Computed values

We ran MACE-MPA-0 (machine-learned potential) on SnSSe (space group P21/m) (remark: doubtful: it includes the strain energy of another functional's geometry) and found that its ΔEf is -0.35 eV/atom. When HfSSe (space group Pm, monoclinic) ((001) in-plane biaxial strain of -0.5%) is calculated with PBE+D3(BJ), the cell length a is 6.293 Å, the cell parameter along the b axis is 3.641 Å, the c-axis lattice parameter is 11.91 Å, the calculated density is 7.049 g/cm3, the mean distance to the closest neighbouring atom is 2.572 Å and the shortest Se–neighbor distance in the first coordination shell is 2.645 Å. When GaAlCu2O4 (space group P-31m, trigonal) is calculated with GGA-PBEsol, the ΔEf is -1.75 eV/atom. When Ni3SeO6 (space group R3, rhombohedral) (with the lattice vectors of Ni3TeO6) is calculated with GGA-PBEsol, the mean distance to the closest neighbouring atom is 1.964 Å and the average distance from the Se site to its 6 nearest neighbors is 1.958 Å. We ran PW91 on GeSiO3 (space group Amm2, orthorhombic) (remark: doubtful: it includes the strain energy of another functional's geometry) and found that its ΔEf is -1.85 eV/atom. When Cu6WTa (space group P-6m2, hexagonal) is calculated with PET-OMat-S (machine-learned potential), the ΔEf is 0.29 eV/atom. We ran PBE+U on W2VLiO9 (space group P-3m1, trigonal) and found that its maximum local spin moment is 0.000 Bohr magnetons. When SnSi7 (space group R3) is calculated with GGA-PBEsol, the cell length a is 9.659 Å, the c-axis lattice parameter is 5.700 Å, the calculated density is 3.411 g/cm3, the mean distance to the closest neighbouring atom is 2.380 Å, the shortest Si–neighbor distance in the first coordination shell is 2.339 Å and the maximum first-shell bond length around silicon is 2.846 Å. When AlSc2As3 (space group P-6m2, hexagonal) is calculated with GGA-PBEsol, the mean atomic volume is 19.7 A^3/atom. We ran GGA-PBE on MgGeNSb (space group P3m1, trigonal) and found that its lowest optical-branch frequency at the BZ center (negative for an imaginary mode) is 106.2 1/cm. When GaInN2 (space group Pmn2_1, orthorhombic) is calculated with LDA, the cell length a is 3.309 Å, the cell parameter along the b axis is 5.821 Å, the c-axis lattice parameter is 5.361 Å, the calculated density is 6.835 g/cm3 and the mean distance to the closest neighbouring atom is 1.973 Å. When wurtzite gallium(III) arsenide is calculated with GW (G0W0@PBE), the computed lowest direct band-gap energy E_dir is 1.283 eV. In experiments on GaAs (zincblende, F-43m), the band gap is 1.4 eV. When SnSiGe8C2 (space group Cm, monoclinic) ((010) in-plane biaxial strain of +1.6%) is calculated with r2SCAN+rVV10, the density of states within about 0.4 eV of the Fermi energy is 0.085 states/eV per atom. When WNi (space group P4/mmm) (+0.8% biaxial strain in the (001) plane) is calculated with GGA-PBEsol, the mean atomic volume is 13.1 A^3/atom. We ran SevenNet-0+D3(BJ) (machine-learned potential) on MgNb2O6 (space group P21212) and found that its Hill shear modulus is 52.08 GPa, its E_Hill is 138.8 GPa, its energy relative to the Pbcn ordering is 34.66 meV/atom, its Poisson's ratio (Hill) is 0.332, its vL (polycrystal) is 6.510 km s⁻¹ and its transverse elastic wave velocity in the polycrystal is 3.264 km s⁻¹. We ran CHGNet 0.3.0 (machine-learned potential) on In2PAs (space group P-4m2, tetragonal) ((001) in-plane biaxial strain of -0.5%) and found that its mean atomic volume is 28.0 A^3/atom. We ran PBE+D3(BJ) on MoSSe (space group P-6m2, hexagonal) and found that its electron band mass is 0.65 m0. When InGa2P3 (space group P3m1) is calculated with PET-MAD-S 1.6 (machine-learned potential), the Hill shear modulus is 41.55 GPa, the E_Hill is 104.7 GPa, the C11 is 133.7 GPa, the C12 is 44.62 GPa, the C13 is 36.37 GPa and the C33 is 153.5 GPa. When VTa4N5 (space group P-6m2, hexagonal) is calculated with PET-OMat-S (machine-learned potential), the mean atomic volume is 10.5 A^3/atom. We ran GGA-PBE on InLiCl4 (space group R-3m, rhombohedral) (at p = 4 GPa) (remark: without LO-TO splitting) and found that its top zone-centre optical mode is 343 1/cm. We ran revPBE+D3(BJ) on cadmium(II) chloride (space group R-3m, rhombohedral) ((0001) in-plane biaxial strain of +2%) and found that its elastic strain energy is 3.781 meV/atom and its average in-plane normal stress (+ tensile, − compressive) is 1.210 GPa. When β-trisilicon tetranitride is calculated with PET-OMat-S (machine-learned potential), the mean atomic volume is 10.6 A^3/atom. In the lab, it shows a volume of 10.40 Å³/atom (295 K, diffraction). When ReCrO4 (space group Immm) (+2.25% uniaxial strain along [001]) is calculated with GGA-PBE, the total magnetic moment per atom is 0.01 μB per atom. We ran r²SCAN on fcc cobalt metal and found that its total magnetic moment per atom is 1.81 μB per atom. When it is measured, the saturation moment per atom is 1.7 μB (fcc, bulk phase value). We ran GLLB-SC on a 2D sheet of WMo3S8 (biaxial strain ε∥ = +3.2%) and found that its computed lowest direct band-gap energy E_dir is 1.724 eV. We ran HSE06@PBE on caesium calcium hydride (space group Pm-3m, cubic) ((111) in-plane biaxial strain of +1%) and found that its computed energy band gap is 4.22 eV. When Ge2ZrHfO6 (space group Pmm2, orthorhombic) (at p = 3 GPa) is calculated with PET-MAD-S 1.6 (machine-learned potential), the mean atomic volume is 13.6 A^3/atom. We ran GFN1-xTB (tight binding) on GeSi2N4 (space group P2_1/m, monoclinic) (uniaxially strained by +1% along [001]) and found that its electron band mass is 0.96 m0. We ran GGA-PBEsol on Tl2CaSi2 (space group P4mm, tetragonal) (with the lattice vectors of CaIn2Si2) (remark: doubtful: the k-mesh, or the interpolation on it, may be too coarse) and found that its density of states within about 0.2 eV of the Fermi energy is 0.188 states/eV per atom. We ran RPBE on nickel and found that its B0 is 182 GPa. As measured, it has a bulk modulus of 190 GPa (fcc). When NiIn2 (space group P-3m1) is calculated with GGA-PBEsol, the density of states within about 0.2 eV of the Fermi energy is 0.588 states/eV per atom and the mean Fermi speed is 6.213 10⁵ m/s. When GaInCuNaO4 (space group P3m1, trigonal) is calculated with r²SCAN, the N(EF) is 0.126 states/eV per atom.